Computed values

- Cs₂RbInF₆ (cesium rubidium indium fluoride) (space group Fm-3m), under uniaxial strain of -3% in the [111] direction: r²SCAN calculated minimum direct band gap 6.623 eV
- Y-Fe compound YFe₂ (space group P6₃/mmc), (0001) plane strained biaxially by +0.75%: GGA-PBE total magnetic moment per atom 0.99 μB per atom [experiment: unstrained YFe2 (Fd-3m): net moment = 0.967 μB/atom (at 4.2 K)]
- Hf3NbO8 (space group P-4m2), -0.8% biaxial strain in the (110) plane: r²SCAN E_strained − E_unstrained 2.101 meV/atom, mean in-plane stress (negative in compression) -3.550 GPa
- titanium monosilicide (space group Cmmm): WC minimum optical phonon frequency ω_min at the Γ point (imaginary modes negative) 143.7 1/cm
- Ag2GaBC2 (space group P-6m2): LDA calculated bandgap energy 0.00 eV
- SnSi (tin silicide) (space group Pmma): GFN1-xTB (tight binding) Hill-averaged shear modulus GH 21.46 GPa, isotropic Young's modulus in the Voigt–Reuss–Hill (VRH) scheme 58.41 GPa
- HfSnO4 (space group Cmmm), +0.8% biaxial strain in the (010) plane: GGA-PBEsol maximum distance from Sn to its first-shell neighbors 2.094 Å, strain along the (010) plane normal -0.250 %
- Mg₂TiSnO₆ (magnesium titanium tin oxide) (space group R3): GGA-PBEsol D_calc 4.794 g/cm^3, average nearest-neighbor distance 1.974 Å, unit-cell edge length a 5.171 Å, c-axis lattice parameter 13.96 Å, mean bond length between the Mg site and its 6 nearest neighbours 2.111 Å
- Ge₂ScInS₅ (space group P3m1): r2SCAN+rVV10 average volume per atom 22.0 Å³ per atom
- Ni₂Ge₃ (nickel germanide) (space group P-3m1): GGA-PBE D(E) averaged from about 0.2 eV below to about 0.2 eV above EF 0.511 states/eV per atom
- In2GaAlO6 (space group R3): SevenNet-0 (machine-learned potential) average volume per atom 11.1 Å³ per atom
- CrOBr, sheet, -1.5% biaxial strain in its plane: r²SCAN total magnetic moment per atom 1.00 μB per atom
- Pt₂Ti₂GeSi (space group R3m), (0001) plane strained biaxially by +0.8%: MACE-MPA-0 (machine-learned potential) E_strained − E_unstrained 1.820 meV/atom, mean in-plane stress (negative in compression) 2.069 GPa
- rock-salt RbBr (space group Fm-3m), +1.5% biaxial strain in the (110) plane: MACE-MPA-0+D3(BJ) (machine-learned potential) E_strained − E_unstrained 1.279 meV/atom, mean in-plane stress (negative in compression) 0.341 GPa
- Mg3ZnSe4 (space group R-3m), at 6 GPa: GGA-PBEsol unit-cell edge length a 3.731 Å, c-axis lattice parameter 36.54 Å, D_calc 5.137 g/cm^3, average nearest-neighbor distance 2.627 Å, mean bond length between the Se site and its 6 nearest neighbours 2.638 Å
- orthorhombic ZnSiN2 (space group Pna21), +1.5% uniaxial strain along [100]: MACE-MPA-0+D3(BJ) (machine-learned potential) E_strained − E_unstrained 2.121 meV/atom, σ (uniaxial, tension positive) 4.382 GPa
- Ge₂Sn₉C (space group P3m1): rev-vdW-DF2 D(E) averaged from about 0.4 eV below to about 0.4 eV above EF 0.285 states/eV per atom
- TiCaAsI (space group Pmm2): PET-OMat-S (machine-learned potential) (remark: doubtful: it relaxed to a cell whose proportions differ from the given one's by over 8%; without LO-TO splitting) top zone-centre optical mode 283 1/cm
- sodium chromium disulfide (space group P-3m1): PBEsol+U max. atomic spin moment ms 2.897 μB [experiment: NaCrS2 (R-3m): ordered moment = 2.48 μB (for Cr, powder neutron diffraction)]
- SnPbGeSi3N8 (space group Pm): GGA-PBE minimum first-shell distance around Pb 2.078 Å, maximum distance from Pb to its first-shell neighbors 2.217 Å
- Nb4N5 (space group I4/m): GGA-PBE average volume per atom 11.3 Å³ per atom [experiment: volume = 11.28 Å³/atom (diffraction)]
- Mg₄Se₃S (space group Pm-3m): optB88-vdW Poisson's ratio (Hill) 0.207, polycrystalline longitudinal sound velocity 5.778 km/s, transverse acoustic velocity vT in polycrystalline form 3.512 km/s, θD^el 423.0 K
- InGaAl₂Sb₄ (indium gallium aluminum antimonide) (space group P1), ordered Cm structure with 54% unlike-atom pairs: PET-OMat-S (machine-learned potential) average volume per atom 31.7 Å³ per atom
- tetragonal palladium oxide: SevenNet-0 (machine-learned potential) (remark: without LO-TO splitting) top zone-centre optical mode 440 1/cm [experiment: highest zone-centre phonon = 651 cm⁻¹ (single crystal, polarized Raman scattering)]
- MoGa (space group P4/mmm), at 3 GPa: GGA-PBE average volume per atom 15.1 Å³ per atom
- SnGa₄Se₇ (tin gallium selenide) (space group Pc), under uniaxial strain of +1% in the [001] direction: HSE06@PBE calculated bandgap energy 2.46 eV [experiment: unstrained SnGa4Se7 (monoclinic, Pc): band gap = 2.55 eV (single crystal)]
- Pd2GaSb (space group Pmn21): GGA-PBE (remark: doubtful: it includes the strain energy of another functional's geometry) formation energy per atom -0.50 eV atom⁻¹
- NbTaSi₂ (niobium tantalum silicide) (space group P4/mmm): LDA average volume per atom 16.2 Å³ per atom
- AlGaAs₂ (aluminum gallium arsenide) (space group Cm): GGA-PBE calculated minimum direct band gap 0.984 eV
- Sr₂HfNbO₆ (strontium hafnium niobium oxide) (space group P4/mmm): GGA-PBEsol formation energy per atom -3.13 eV atom⁻¹
- tin monoxide (space group Fm-3m): GGA-PBEsol Hill-averaged shear modulus GH 24.03 GPa, isotropic Young's modulus in the Voigt–Reuss–Hill (VRH) scheme 67.04 GPa, Poisson's ratio (Hill) 0.395, polycrystalline longitudinal sound velocity 4.447 km/s, transverse acoustic velocity vT in polycrystalline form 1.854 km/s, θD^el 247.8 K [experiment: SnO (P4/nmm): Debye temperature = 203 K (for Sn, Mössbauer Debye temperature of Sn site, Mössbauer spectroscopy)]
- HfP₂S₆ (space group Fdd2), (001) plane strained biaxially by -1%: HSE06@PBE calculated minimum direct band gap 3.485 eV